- tetragonal Mo5 Ti1 (No. 123), (101) facet, film 9.0 angstroms in thickness: DFT-PBE work function 3.75 eV
- TaW, (100) film, about 10 Å thick, with Ti for the outermost Ta: DFT (LDA) work function 4.00 eV
- monoclinic C2 Ta1 W1 (No. 12), (010) facet, film 6.2 angstroms in thickness: DFT-PBE work function 4.39 eV
- RuNiAl2 (P4/mmm), (110) surface, 4.2 Å film: vdW-DF-cx work function 4.68 eV
- Ge4Se3Te, Ga substituting for Ge (next to 2 Se and 1 Te) in a sheet, 1 in 16: WC (remark: doubtful) work function 4.46 eV
- orthorhombic iron diboride (No. 62), (100) facet, film 11.9 angstroms in thickness: vdW-DF-cx work function 5.37 eV
- tetragonal Co2 Fe1 Ni1 (No. 119), (100) facet, film 7.0 angstroms in thickness: WC work function 4.37 eV
- monoclinic Al4 Os1 Ru1 (No. 12), (100) facet, film 4.2 angstroms in thickness: DFT-PBE work function 3.42 eV
- rhombohedral C1 N1 Ta1 Ti1 (No. 160), (112̄0) facet, film 9.2 angstroms in thickness: DFT-PBEsol work function 3.68 eV
- tetragonal Ag1 Al2 Cu1 (No. 99), (110) facet, film 4.0 angstroms in thickness: DFT-PBEsol work function 4.40 eV
- trigonal Cu2 Mn1 (No. 164), (0001) facet, film 18.7 angstroms in thickness: DFT (r2SCAN) (remark: doubtful) work function 5.10 eV
- ZrSiTe (P4/nmm), sheet, 2 layers: r2SCAN+rVV10 (remark: doubtful) work function 4.88 eV
- monoclinic ordered Hf₀.₅Ti₀.₅SSe (No. 8), 2D form, 1-layer: PBE+D3(BJ) work function 5.45 eV
- TiPtSi2 (Pmn21), (100) surface, 5.3 Å film: DFT-PBEsol work function 4.51 eV
- NbWMo (P3m1), (11-20) surface, 11.2 Å film: DFT (r2SCAN) work function 4.55 eV
- orthorhombic Au1 Pd1 Sn8 (No. 21), (010) facet, film 11.5 angstroms in thickness: r2SCAN+rVV10 work function 4.19 eV
- Janus PtSSe (No. 156), 2D form, 3-layer slab: DFT-PBE (remark: doubtful) work function 5.60 eV
- metallic rhodium, (111) facet, film 10.9 angstroms in thickness: DFT (r2SCAN) work function 5.13 eV [experimental value: work function 5.4 eV (fcc, (111) face)]
- monoclinic Se4 Sn1 V1 (No. 10), 2D form, 2-layer slab: DFT (LDA) work function 5.60 eV
- TiTaSi4 (Amm2), (010) surface, 7.1 Å film: DFT (LDA) work function 4.68 eV
- rhombohedral Ge1 Sb2 Se4 (No. 160), 2D form, 1-layer: DFT (LDA) (remark: doubtful) work function 5.84 eV
- orthorhombic Ir1 Ru2 (No. 71), (100) facet, film 6.8 angstroms in thickness: DFT (r2SCAN) work function 4.41 eV
- SiSn (R-3m), (10-11) surface, 10.7 Å film, hydrogen-capped: DFT-PBEsol work function 4.02 eV
- ordered Hf₀.₅Ti₀.₅Te₂, 2D form: DFT (LDA) work function 5.10 eV
- tetragonal Al1 Nb1 Ru2 (No. 123), (110) facet, film 8.8 angstroms in thickness: DFT-PBE work function 4.55 eV
- monoclinic As2 Ba1 Ni2 (No. 12), (001) facet, film 7.8 angstroms in thickness: DFT (r2SCAN) work function 4.13 eV
- tetragonal Fe2 Si2 Y1 (No. 139), (100) facet, film 7.8 angstroms in thickness: revPBE (remark: doubtful) work function 4.25 eV
- orthorhombic ordered PdGe₀.₅Si₀.₅ (No. 31), (100) facet, film 6.9 angstroms in thickness: revPBE work function 4.32 eV
- monoclinic Ag1 Ca1 Ge1 Y1 (No. 12), (100) facet, film 11.0 angstroms in thickness: rev-vdW-DF2 work function 3.03 eV
- rhombohedral Bi2 Ge1 Te4 (No. 160), 2D form, 2-layer slab: rev-vdW-DF2 (remark: doubtful) work function 4.46 eV
- orthorhombic Cu2 Ni1 (No. 71), (010) facet, film 8.8 angstroms in thickness: DFT-PBE work function 4.76 eV
- elemental ruthenium, (0001) facet, film 8.5 angstroms in thickness: r2SCAN+SOC work function 5.00 eV [experimental value: work function 5.4 eV ((0001) face)]